DFT results

At the GGA-PBEsol level, Ga3NPAs in P3m1 shows a volume per atom of 17.9 Å³ per atom.

At the r²SCAN level, PtTaSi₂ in Pmn2₁ shows a volume per atom of 14.7 Å³ per atom.

At the GGA-PBEsol level, MgAgZn2 in Fm-3m shows a volume per atom of 15.7 Å³ per atom.

At the r²SCAN+D3(BJ) level, Al₂GaBN₄ in Amm2 shows a volume per atom of 13.5 Å³ per atom.

At the GGA-PBE level, Ni₄GeSi₃ in P2₁ ((001) plane strained biaxially by -3%) shows a volume per atom of 12.5 Å³ per atom.

At the GGA-PBEsol level, Ta₂W in I4/mmm shows a volume per atom of 16.9 Å³ per atom.

At the AM05 level, NbSnPb₂O₆ in P4/mmm (at a pressure of 15 GPa) shows a volume per atom of 12.7 Å³ per atom.

At the r²SCAN level, In₄B₄As₃Sb₅ in Pmm2 (+1.5% [100] uniaxial strain) shows a volume per atom of 24.0 Å³ per atom.

According to GGA-PBEsol, Mg₄CaBaSb₄ in P2/m has a volume per atom of 29.7 Å³ per atom.

At the MACE-MPA-0+D3(BJ) (machine-learned potential) level, HgCd₂MgS₄ in Cm shows a volume per atom of 24.7 Å³ per atom.

According to GGA-PBEsol, wurtzite magnesium oxide has a volume per atom of 11.8 Å³ per atom. In the lab, MgO (Fm-3m) shows a volume of 9.31 Å³/atom (296 K, diffraction).

At the DFT-LDA level, ZrNb in Cmmm shows a volume per atom of 19.0 Å³ per atom.

According to rev-vdW-DF2, Ti₂S₃Se in P3m1 has a volume per atom of 19.4 Å³ per atom.

At the WC level, 2H-silicon carbide in P6₃mc (-1.5% [0001] uniaxial strain) shows a volume per atom of 10.3 Å³ per atom. In experiments on unstrained SiC (P63mc), the volume is 10.34 Å³/atom (diffraction).

At the SCAN level, L10 iron platinum shows a volume per atom of 13.5 Å³ per atom. When it is measured, the volume is 13.70 Å³/atom (diffraction).

According to WC, Au₃Li in Pm-3m has a volume per atom of 16.0 Å³ per atom. As measured, Au3Li (Pm-3m) has a volume of 15.68 Å³/atom (diffraction).